Calculated properties

formula, space group, system, expt., functional, remark, result
GaV2C MAX phase, -, "Hg_Ga center, sublattice concentration 1/8", -, r²SCAN+SOC, -, mean density of states in a window of roughly ±0.4 eV centred on EF 0.576 states/eV per atom
wurtzite indium arsenide, #186, "Ta_In center, sublattice concentration 1/18", -, DFT-PBEsol, -, calculated electronic gap between occupied and empty levels 0.000 eV
MoFr2OCl5(100), #107, 7.3-Å-thick slab, -, DFT-r2SCAN, -, electron affinity 4.2 eV
intermetallic Ir3Rh(100), #139, 3.8-Å-thick slab, -, BEEF-vdW, -, work function Φ 5.7 eV
indium bismuth selenide In3Bi3Se8, #166, "Sb_Bi center, sublattice concentration 1/6", -, DFT (LDA), -, mean density of states in a window of roughly ±0.4 eV centred on EF 0.247 states/eV per atom
calcium scandium molybdenum oxide CaSc2MoO6, #146, "N_O center (4-fold site), sublattice concentration 1/24", -, DFT-r2SCAN, "doubtful: the cells may differ in a second way, such as a distortion that only some of them made, so their differences needn't come from the stated change", volume change per atom 0.586 %
lead cadmium tin telluride Pb3CdSnTe5, #8, -, -, DFT-PBEsol, doubtful: it relaxed to a cell whose proportions differ from the given one's by over 8%, lowest q = 0 optical phonon frequency ν_opt (minus sign if imaginary) 33.59 1/cm
CdK2GeO4(100), #82, 11.8-Å-thick slab, -, DFT-HSE06, -, calculated direct band gap 3.683 eV
FeTa2O6 (iron(II) tantalate), #12, -, FeTa2O6 (P42/mnm): volume 11.52 Å³/atom (diffraction), DFT-PBEsol, -, cell volume per atom 12 Å3/atom
In3S4, I41/amd, "Sn substituting for In (6-fold site), 1 in 12", -, DFT-PBEsol, -, mean density of states in a window of roughly ±0.4 eV centred on EF 0.267 states/eV per atom
nickel indium telluride Ni5InTe, #123, "Vac_In[0] center, 28-atom host supercell", -, HSE12s, -, mean density of states in a window of roughly ±0.4 eV centred on EF 0.336 states/eV per atom
intermetallic TiTa2Nb6(001), #12, 5.0-Å-thick slab, -, DFT-r2SCAN, -, work function Φ 3.7 eV
Cu2SnS3, Cmc21, "(100) surface, 17.0 Å film", -, DFT-r2SCAN, -, average nearest-neighbor distance ⟨dNN⟩ 2.285 Å; slab thickness between the outermost nuclei 15.59 Å; separation of the closest pair of atoms 2.214 Å
Be2Sn2PbCdSe6, #6, -, -, DFT-PBEsol, -, mean separation ⟨d⟩ between lead and its 7 closest neighbors 3.120 Å; mean separation ⟨d⟩ between cadmium and its 7 closest neighbors 3.053 Å
RbSbTe2, R-3m, "neutral Te vacancy, 28-atom cell", -, TPSSh, -, calculated largest spacing between adjacent energy levels near the Fermi level 0.946 eV; calculated electronic gap between occupied and empty levels 0.946 eV
intermetallic PdAg5Sn2, #156, "Li_Ag center (site 3 of 5), x_Li = 20%", -, DFT-r2SCAN, -, lattice parameter a 3.107 Å; unit-cell parameter c 18.05 Å; ⟨d⟩ from the doped site to its 12 NNs 2.993 Å; volume change per atom -1.107 %
Ir2LaB2C(100), #139, 3.8-Å-thick slab, -, v2-sregTM, -, work function Φ 4.2 eV
Cu4Si2Te3Se3, P1, -, -, DFT-r2SCAN, -, ΔHf -0.2 eV atom⁻¹
SiC (silicon carbide), #136, -, "SiC (6H, P63mc): hole mass 1 m_e; SiC (phase not stated): shear modulus 186 GPa; SiC (α, P63mc): Young's modulus 400 GPa (ceramic, sintered)", DFT-r2SCAN, -, hole eff. mass (directional harmonic avg.) 0.546 m0; Hill shear modulus 160.7 GPa; VRH-averaged elastic modulus E 385.3 GPa; elastic modulus C11 392.8 GPa; elastic modulus C12 125.7 GPa; elastic modulus C13 84.65 GPa
ordered Zr0.5Ti0.5I2, -, "Ta_Zr center in a sheet, sublattice concentration 1/6", -, HISS, doubtful, electron affinity 3.4 eV
TiIn2, Cmmm, "(100) surface, 8.5 Å film", -, r²SCAN+SOC, -, work function Φ 4.3 eV
indium gallium aluminum antimonide In2GaAl3Sb6, #1, "Vac_In[0] center, vs. pure elements, 36 atoms/cell", -, BEEF-vdW, doubtful: it includes the strain energy of another functional's geometry, ΔEf 1.8 eV
intermetallic SrPdZnGa, #160, "Ba_Sr center, sublattice concentration 1/8", -, DFT-HSE06, -, mean density of states in a window of roughly ±0.4 eV centred on EF 0.372 states/eV per atom
magnesium scandium oxide MgSc2O, #160, "(11-20) slab, 9.6-Å-thick slab", -, v2-sregTM, -, mean density of states in a window of roughly ±0.2 eV centred on EF 0.940 states/eV per atom
Ti2TaSb, P42/mmc, -, -, optB88-vdW, -, mean density of states in a window of roughly ±0.4 eV centred on EF 1.303 states/eV per atom
intermetallic Mn3Ga2Al(010), #65, 11.4-Å-thick slab, -, SevenNet-l3i5 (machine-learned potential), -, E_surf 1.0 J/m²
Ti8In, I4/mmm, "(001) surface, 3.9 Å film", -, vdW-DF-C09, -, calculated bandgap energy 0.0 eV
zirconium tantalum carbide ZrTa4C3, #194, -, -, MACE-MPA-0 (machine-learned potential), -, ΔHf -0.5 eV atom⁻¹
intermetallic SrZn2Sn2(010), #11, 9.0-Å-thick slab, -, DFT-HSE06, -, work function Φ 3.8 eV
intermetallic Ag2Al, #10, -, -, DFT-HSE06, -, mean density of states in a window of roughly ±0.4 eV centred on EF 0.233 states/eV per atom
SnGeSe3, P-31m, "sheet, 1 layer", -, r²SCAN+rVV10, -, energy of cleavage 0.3 J/m²
Pt2Si (diplatinum silicide), #139, "Co_Pt center, sublattice concentration 1/16", -, DFT-r2SCAN, doubtful: the cell's symmetry or starting geometry may have kept it from a lower structure, substitution energy 0.9 eV